First-principles data

Calculations on Pb<sub>6</sub>Cd<sub>2</sub>S<sub>3</sub>Se<sub>5</sub> (space group No. 6) with DFT-LDA yield a computed E<sub>gap</sub> of 0.43 eV.

Calculations on trilithium arsenide (space group No. 225) with GW (G₀W₀@PBE) yield a computed lowest direct band-gap energy E<sub>dir</sub> of 3.422 eV.

With GGA-PBEsol, we obtain for Sc2TiAlO6 (space group No. 123) (remark: doubtful: it includes the strain energy of another functional's geometry) an E<sub>f</sub> of -2.90 eV atom⁻¹.

Measurements on SrTiO3 (Pm-3m) find a density of 5.13 g/cm³ (isometric, single crystal) and a = 3.9 Å (cubic). Calculations on cubic strontium titanium trioxide (space group No. 221) with GGA-PBE yield a crystallographic density D<sub>x</sub> of 4.988 g cm⁻³, a mean NN distance of 2.132 Å, a length of lattice vector a of 3.938 Å and an average distance from the Sr site to its 12 nearest neighbors of 2.785 Å.

In the lab, NaMgBO3 (C2/c) shows a = 5.013, b = 8.801, c = 5.528 Å (295 K, powder X-ray diffraction, on the paper's own axes). Calculations on NaMgBO<sub>3</sub> (space group No. 15) with r2SCAN meta-GGA yield a length of lattice vector a of 4.994 Å, a length of lattice vector b of 8.800 Å, a c-axis lattice parameter of 5.496 Å, a crystallographic density D<sub>x</sub> of 2.968 g cm⁻³, a mean NN distance of 1.679 Å and a cell angle beta (conventional cell) of 100.5 °.

With GGA-PBEsol, we obtain for Pd<sub>3</sub>Cd<sub>3</sub>Sb<sub>2</sub> (space group No. 6) a mean atomic volume of 19.2 Å^3/atom.

Calculations on SnPb<sub>4</sub>SeTe<sub>4</sub> (space group No. 160) with rev-vdW-DF2 (remark: doubtful) yield an electron effective mass of 0.13 m₀.

With PBE+U, we obtain for La<sub>8</sub>Ni<sub>2</sub>Cr<sub>2</sub>O<sub>17</sub> (space group No. 5) a highest spin moment of any atom of 2.930 μ_B.

Calculations on Fe<sub>6</sub>ZnSn (space group No. 10) with GGA-PBE yield a mean atomic volume of 13.4 Å^3/atom.

With GGA-PBEsol, we obtain for Sc2MnFeSi2 (space group P-4m2) a magnetic moment of 0.49 μ_B/atom.

With PBE+D3, we obtain for In<sub>3</sub>GaAs<sub>4</sub> (space group No. 215) (uniaxial [111] strain of -0.8%) an E<sub>strain</sub> of 0.471 meV/atom and a tension-positive uniaxial stress of -0.655 GPa.

With GGA-PBE, we obtain for Al3P2As (space group P3m1) (+1% uniaxial strain along [0001]) an E<sub>strain</sub> of 0.919 meV/atom and a tension-positive uniaxial stress of 1.368 GPa.

With B3LYP, we obtain for SnTiS<sub>2</sub>Se<sub>2</sub> (space group No. 156) (ε<sub>biax</sub> = +0.5% in the (0001) plane) (remark: doubtful: the step to a band edge, which was taken from another method's bands, may not hold here) a computed lowest direct band-gap energy E<sub>dir</sub> of 1.447 eV.

Calculations on NaLiTa<sub>2</sub>O<sub>6</sub> (space group No. 155) with optB88-vdW yield a computed E<sub>gap</sub> of 2.95 eV.

Calculations on Pd<sub>2</sub>Ni<sub>6</sub>GeSi<sub>7</sub> (space group No. 6) (uniaxial [010] strain of -2.25%) with GGA-PBEsol yield an average DOS within approximately ±0.4 eV of the Fermi level of 0.294 states/eV per atom and a tension-positive uniaxial stress of -1.014 GPa.

Calculations on PbCd<sub>2</sub>SSe<sub>2</sub> (space group No. 164) (ε<sub>biax</sub> = +3.6% in the (0001) plane) with WC yield a frequency of the lowest Γ-point optical mode (negative values denote imaginary frequencies) of 31.41 1/cm.

As measured, Pt (Fm-3m) has a bulk modulus of 277 GPa (isothermal). Calculations on Pt (space group Fm-3m) with GGA-PBEsol yield a B<sub>0</sub> of 283 GPa.

With GGA-PBE, we obtain for Pb<sub>2</sub>FeNbO<sub>6</sub> (space group No. 123) (+2% [001] uniaxial strain, lateral dimensions fixed) (remark: not the ground state) a magnetic moment of 0.42 μ_B/atom.

As measured, PbTiO3 (P4mm) has a volume of 12.62 Å³/atom (298 K, diffraction). Calculations on cubic lead(II) titanate (space group No. 221) with MACE-MPA-0 (machine-learned potential) yield a mean atomic volume of 12.6 Å^3/atom.

In experiments on Pd2Si (P-62m), the volume is 13.94 Å³/atom (diffraction). Calculations on Pd2Si (space group Fm-3m) with GGA-PBE yield a mean atomic volume of 15.7 Å^3/atom.

With GGA-PBEsol, we obtain for rock salt tantalum(IV) carbide (space group No. 225) (remark: without LO-TO splitting) a highest phonon wavenumber at q = 0 (without LO–TO splitting) of 561 1/cm.

Calculations on AuCuO (space group Cmme) (at 1.5 GPa) with PET-OMat-S (machine-learned potential) yield a mean atomic volume of 15.3 Å^3/atom.

With GGA-PBE, we obtain for MnFe<sub>2</sub>Si (space group No. 166) (-3% (11-20) biaxial strain, out-of-plane dimension fixed) (remark: doubtful) an average DOS within approximately ±0.4 eV of the Fermi level of 0.718 states/eV per atom, a highest spin moment of any atom of 2.441 μ_B, an E<sub>strain</sub> of 37.86 meV/atom and an average in-plane normal stress (+ tensile, − compressive) of -19.89 GPa.

In experiments on unstrained CuGaSe2 (chalcopyrite, I-42d), the band gap is 1.68 eV. With HSEsol, we obtain for chalcopyrite CGSe (uniaxial [110] strain of +1%) a computed lowest direct band-gap energy E<sub>dir</sub> of 1.236 eV.